At the r²SCAN level, Sc6Be3Si8 (P-62m, #189) shows a magnetization M of 0.00 Bohr magnetons per atom.
At the r2SCAN+U level, CaFe11O16 (P1, #1) shows an enthalpy of formation of -1.75 eV per atom.
According to r²SCAN, GdScSi (I4/mmm, #139) has an enthalpy of formation of -0.73 eV per atom.
According to r2SCAN+rVV10, RuReBr6 (P-31m, #162) has an enthalpy of formation of -0.37 eV per atom.
According to r²SCAN, SrCuF5 (C2/c, #15) has a calculated Eg of 1.31 eV.
According to r²SCAN, TiNi6Al (P4/mmm, #123) (remark: the magnetic order is undecided) has a magnetization M of 0.07 Bohr magnetons per atom.
At the r²SCAN level, SrOs2As2 (I4/mmm) (no spin) shows a mass per unit volume of 10.15 g/cm³, an E_coh per atom of 5.17 eV per atom and a DOS(EF) of 0.45 per eV per atom.
According to r²SCAN, CsCaFeTe3 (Cmcm, #63) has an enthalpy of formation of -1.05 eV per atom.
At the r²SCAN level, KB3H3 (Fm-3m, #225) shows a magnetization M of 0.00 Bohr magnetons per atom.
At the PBE level, YOs2B2 (Fddd, #70) shows a mass per unit volume of 11.09 g/cm³, an energy relative to the most stable decomposition products of -6 meV per atom, an E_coh per atom of 7.16 eV per atom and a DOS(EF) of 0.32 per eV per atom.
At the PBE level, Ba6EuS7 (R-3, #148) shows a calculated Eg of 0.00 eV.
According to r²SCAN, CoNiSi (Pnma, #62) (remark: the magnetic order is undecided) has a largest local moment of 1.20 Bohr magnetons, a Js of 0.00 T, a magnitude of the spin polarization at the Fermi level of 0.0 % and a magnetic energy difference ΔE = E_other − EFM (lowest-energy other order) of -2 meV per magnetic atom.
At the r2SCAN+rVV10 level, HgCdO2 (C2/m) shows a cell volume per atom of 15.0 A^3/atom. Measurements on HgCdO2 (C2/m) find a volume of 15.04 Å³/atom (diffraction).
At the HSEsol level, KNaAl2S4 (C2, #5) shows a magnetization M of 0.00 Bohr magnetons per atom.
At the r2SCAN+U level, MnZrV2O8 (I-4, #82) shows a donor d-state share of the VB top or acceptor d-state share of the CB bottom (whichever is smaller) of 42 %.
According to r2SCAN+rVV10, Sc3PS2I2 (Immm, #71) has an enthalpy of formation of -1.80 eV per atom.